r²SCAN predicts that CrMn3Ga2C2 (P3m1) has a states at the Fermi level per eV per atom of its element (Cr 3d) of 0.74, a states at the Fermi level per eV per atom of its element (Mn 3d) of 0.45, a states at the Fermi level per eV per atom of its element (Ga 4s) of 0.019, a states at the Fermi level per eV per atom of its element (Ga 4p) of 0.11 and a states at the Fermi level per eV per atom of its element (C 2p) of 0.065.
r²SCAN predicts that Ru4Ba2Ge3As (Amm2) has an electrons per atom (filled shells, Ge 4p) of 2.9, a band centre from the Fermi level (filled shells, Ge 4p) of -2.99 eV, an electrons per atom (filled shells, As 4s) of 1.6, a band centre from the Fermi level (filled shells, As 4s) of -11.57 eV, an electrons per atom (filled shells, As 4p) of 3.6 and a band centre from the Fermi level (filled shells, As 4p) of -3.93 eV.
r²SCAN predicts that YMgPdCu (F-43m) has a volume of 18.6 Å³ per atom.
r²SCAN gives Pt3Pd2Rh2 (C2/m) a states at the Fermi level of 1.28 per eV per atom.
r2SCAN+rVV10 gives Ca8SbAs5 (I-4) a resistivity times mean free path along worst axis of 36.3 ×10⁻¹⁶ Ω m².
r²SCAN predicts that BaCa5Ag6 (Cmmm) has a colour CIELAB (L*) of 77, a colour CIELAB (a*) of -5, a colour CIELAB (b*) of 0.00 and a colour CIELAB (C*) of 5.
r²SCAN gives V4AgSe8 (C2/m) a nearest neighbours (V–Se) of 2.44 Å and a nearest neighbours (Ag–Se) of 2.71 Å.
r2SCAN+U gives CuCdSe2O6 (P2_1/c) a mean Bader basin volume (Cu) of 10.9 Å³, a mean Bader basin volume (Cd) of 15.2 Å³, a mean Bader basin volume (Se) of 15.5 Å³ and a mean Bader basin volume (O) of 14.3 Å³.
r²SCAN predicts that MoO3 (molybdic anhydride) (Pna2_1) has a gap slope with pressure of 20.4 meV/GPa, a computed gap slope with log volume of -0.55 eV, a computed least direct gap slope with log volume of -0.99 eV and a hydrostatic bulk modulus of 26.9 GPa.
r²SCAN gives ZrMoO5 (C2/c) an electron density of states mass of 1.4 m_e, an effective density of conduction states at 300 K of 4.1e+19 per cm³, a distance to the next conduction band of 0.35 eV, a hole mass of 0.67 m_e, a hole density of states mass of 5.5 m_e and an effective density of valence states at 300 K of 3.3e+20 per cm³.
r2SCAN+rVV10 gives MnCsS2 (C2/m) a largest spin moment within a sphere of 3.19 μB.
r2SCAN+rVV10 predicts that NbLiRbBr6 (P-31c) has a nearest neighbours (Nb–Br) of 2.58 Å, a nearest neighbours (Li–Br) of 2.69 Å and a nearest neighbours (Rb–Br) of 3.37 Å.
r2SCAN with spin–orbit coupling predicts that RhBiTe (P2_13) has a r2SCAN gap with the coupling of 0.16 eV.
r2SCAN shifted to the HSE06 gap gives Ag3BiSb2S6 (P-1) a computed onset above band gap of 0.18 eV, an onset of direct absorption at 10 per μm of 2.57 eV, a direct absorption at 589 nm of 0.98 per μm and an efficiency of an ideal solar cell 0.5 μm thick by direct absorption of 19.1 %.
r²SCAN predicts that GaAuY4O (Cmcm) has an interband ε2 (3 eV) of 9.9 and an interband ε2 (5 eV) of 4.3.
r²SCAN predicts that RbBe2(BO3)F2 (rubidium beryllium borate fluoride) (R-3c) has an electron density of states mass of 0.55 m_e, an effective density of conduction states at 300 K of 1e+19 per cm³, a distance to the next conduction band of 0.92 eV, a hole mass of 3.4 m_e, a hole density of states mass of 6.5 m_e and an effective density of valence states at 300 K of 4.1e+20 per cm³.
r²SCAN predicts that the 119Sn nuclear gamma resonance (NGR) spectrum of Sn8InLa2 (P4/mmm) has a mean isomer shift against CaSnO3 or SnO2 of 2.55 mm/s.
r²SCAN gives UMnKS3 (Cmcm) a quadrupole coupling size (Mn) of 38.7 MHz and a highest NQR line (Mn) of 11.6 MHz.
r²SCAN gives Sr6ScGa(BO3)6 (R-3) a mean Bader basin volume (Sr) of 16.1 Å³, a mean Bader basin volume (Sc) of 8.4 Å³, a mean Bader basin volume (Ga) of 6.8 Å³, a mean Bader basin volume (B) of 1.5 Å³ and a mean Bader basin volume (O) of 14.4 Å³.
r²SCAN predicts that InSc2O (Cmcm) has an electrons per atom (filled shells, O 2p) of 4.9 and a band centre from the Fermi level (filled shells, O 2p) of -6.53 eV.
r²SCAN predicts that Pd5SbP (P4/mmm) has a mean Bader basin volume (Pd) of 16.0 Å³, a mean Bader basin volume (Sb) of 18.1 Å³ and a mean Bader basin volume (P) of 12.5 Å³.
r²SCAN predicts that AgPd12La4 (Im-3m) has a reflectance (450 nm) of 52 %, a reflectance (550 nm) of 47 %, a reflectance (633 nm) of 48 % and a reflectance (650 nm) of 48 %.
r2SCAN+U predicts that Zn2CuTeO6 (P2_1/c) has a mean spins with what they induce (Cu) of 1 μB.
r2SCAN+rVV10 predicts that CePtCl6 (C2/m) has a volume of 27.2 Å³ per atom.
r²SCAN gives PtNiSc2 (P4/mmm) a field gradient Vzz (Sc) of 0.13 ×10²¹ V/m², a field gradient's asymmetry (Sc) of 0.00, a quadrupole coupling size (Sc) of 0.673 MHz, a highest NQR line (Sc) of 0.144 MHz, a field gradient Vzz (Ni) of 0.32 ×10²¹ V/m² and a field gradient's asymmetry (Ni) of 0.00.
r²SCAN gives Bi2CuAlS5 (Cmc21) an electron density of states mass of 2.6 m_e, an effective density of conduction states at 300 K of 1.1e+20 per cm³, a distance to the next conduction band of 0.00 eV, a hole mass of 0.99 m_e, a hole density of states mass of 1.8 m_e and an effective density of valence states at 300 K of 6e+19 per cm³.
r²SCAN gives PdNi5Te8 (F-43m) a net moment of 0.06 μB per atom.
r2SCAN+rVV10 gives Sn2SeCl2 (R-3m) a band centre from the valence band top (filled shells, Cl 3p) of -3.43 eV.
r²SCAN gives CoLa2P (Amm2) a mean Bader basin volume (La) of 24.8 Å³, a mean Bader basin volume (Co) of 21.7 Å³ and a mean Bader basin volume (P) of 25.6 Å³.
HSE predicts that NbOI2 (niobium oxydiiodide) (C2) has a computed band gap of 1.69 eV. Experiment gives NbOI2 (C2) an optical gap of 1.74 eV (nanostructure, 100 nm, optical absorption).
r²SCAN gives CaAg2GeF8 (P2/m) an electrons per atom (filled shells, F 2p) of 5.7 and a band centre from the valence band top (filled shells, F 2p) of -4.44 eV.
r2SCAN+U predicts that PuPbAgCl6 (P4_2nm) has a net moment of 0.56 μB per atom.